Calculated properties

According to PET-OMAD-S (machine-learned potential), monoclinic InSbS$_{4}$ [C2/m] has a cell volume per atom of 22.9 Å3/atom.

According to LDA, monoclinic CsZnInBr$_{4}$Cl$_{2}$ [C2] has a cell volume per atom of 32.5 Å3/atom.

According to PBEsol, tetragonal Rb$_{2}$SO$_{2}$F$_{4}$ [I4/mmm] has a cell volume per atom of 16.6 Å3/atom.

At the PET-OMat-S (machine-learned potential) level, SrZn2Ge2 [P-3m1] shows a cell volume per atom of 23.4 Å3/atom.

At the LDA level, tetragonal In$_{2}$Ga$_{2}$BAs$_{5}$ [I$\bar{4}$m2] (uniaxial strain ε = +4.5% along [110]) shows a cell volume per atom of 22.6 Å3/atom.

According to r2SCAN+SOC, hexagonal ScCu$_{2}$Sn$_{3}$ [P6/mmm] has a cell volume per atom of 21.6 Å3/atom.

At the r2SCAN+rVV10 level, rhombohedral Mg$_{4}$SnSe$_{2}$Te$_{3}$ [R3m] (ε$_{biax}$ = +1% in the (0001) plane) shows a cell volume per atom of 25.2 Å3/atom.

At the PBEsol level, orthorhombic Ba$_{2}$TiPbO$_{6}$ [Amm2] shows a cell volume per atom of 14.4 Å3/atom.

At the PBEsol level, trigonal ordered Mg$_{0.25}$Hg$_{0.75}$Se$_{0.5}$Te$_{0.5}$ [P3m1] (at a pressure of 8 GPa) shows a cell volume per atom of 27.4 Å3/atom.

According to PBEsol, orthorhombic ordered Sc$_{0.75}$In$_{0.25}$N [Pmmm] (ε$_{biax}$ = -1.2% in the (010) plane) has a cell volume per atom of 11.3 Å3/atom.

According to HSE06, triclinic MgGaAlSeS$_{2}$Te [P1] (ε$_{biax}$ = -0.8% in the (001) plane) has a cell volume per atom of 25.5 Å3/atom.

According to AM05, BaNbNiAs2 [I-4m2] has a cell volume per atom of 21.4 Å3/atom.

At the HSE06 level, SrAgIn [Imm2] (-0.75% biaxial strain in the (001) plane) shows a cell volume per atom of 27.9 Å3/atom.

According to PBEsol, InGa2AsSb2 [P3m1] (-4.5% biaxial strain in the (10-10) plane) has a cell volume per atom of 27.1 Å3/atom.

At the MS2 level, CsBeAs [P-6m2] shows a cell volume per atom of 26.2 Å3/atom.

At the rev-vdW-DF2 level, 1T-NbTe$_{2}$ (uniaxial strain ε = -0.5% along [1$\bar{1}$00]) shows a cell volume per atom of 27.8 Å3/atom. Experimentally, unstrained NbTe2 (C2/m) has a volume of 26.20 Å³/atom (diffraction).

At the SevenNet-0 (machine-learned potential) level, trigonal Mn$_{2}$Ga$_{2}$Ge [P$\bar{3}$m1] shows a cell volume per atom of 15.1 Å3/atom.

According to PBEsol, orthorhombic ordered ScAgAl$_{0.25}$Ga$_{0.75}$ [Imm2] has a cell volume per atom of 18.0 Å3/atom.

According to r2SCAN+rVV10, monoclinic Ti$_{3}$S$_{5}$Se [Cm] has a cell volume per atom of 19.8 Å3/atom.

According to HISS, tetragonal ordered MgS$_{0.8}$Se$_{0.2}$ [I4/mmm] has a cell volume per atom of 18.0 Å3/atom.

At the PBEsol level, orthorhombic CdPb$_{4}$S$_{5}$ [Immm] shows a cell volume per atom of 24.5 Å3/atom.

At the SG4 level, orthorhombic BaAsF [Cmcm] (ε$_{biax}$ = -2% in the (001) plane) shows a cell volume per atom of 22.4 Å3/atom.

According to PET-OMAD-S (machine-learned potential), tetragonal Zr$_{2}$In [I4/mmm] has a cell volume per atom of 21.9 Å3/atom.

At the PBEsol level, cubic Mn$_{3}$Ir [Pm$\bar{3}$m] shows a cell volume per atom of 11.4 Å3/atom.

According to r²SCAN, rock-salt BaS [Fm-3m] has a cell volume per atom of 33.1 Å3/atom. In experiments on BaS (Fm-3m), the volume is 32.58 Å³/atom (diffraction).

At the OFR2 level, orthorhombic Ti$_{3}$Nb [Amm2] shows a cell volume per atom of 17.1 Å3/atom.

At the r²SCAN level, hexagonal Ta$_{6}$CN$_{5}$ [P$\bar{6}$m2] shows a cell volume per atom of 10.9 Å3/atom.

At the HSE06 level, Cu3Au-type ZnPt$_{3}$ shows a cell volume per atom of 14.7 Å3/atom. When it is measured, the volume is 14.75 Å³/atom (diffraction).

According to LDA, monoclinic Ag$_{2}$CdGeTe$_{2}$Se$_{2}$ [C2] (ε$_{biax}$ = +0.75% in the (100) plane) has a cell volume per atom of 28.2 Å3/atom.

According to PET-OMat-S (machine-learned potential), Li6AsBi [P-6m2] has a cell volume per atom of 18.6 Å3/atom.

According to PET-OMat-S (machine-learned potential), cubic CuSnBi [F$\bar{4}$3m] has a cell volume per atom of 25.1 Å3/atom.

At the mBEEF level, wurtzite CdSe [P6$_{3}$mc] (ε$_{biax}$ = +1% in the (10$\bar{1}$0) plane) shows a cell volume per atom of 29.6 Å3/atom. In the lab, unstrained CdSe (P63mc) shows a volume of 28.05 Å³/atom (diffraction).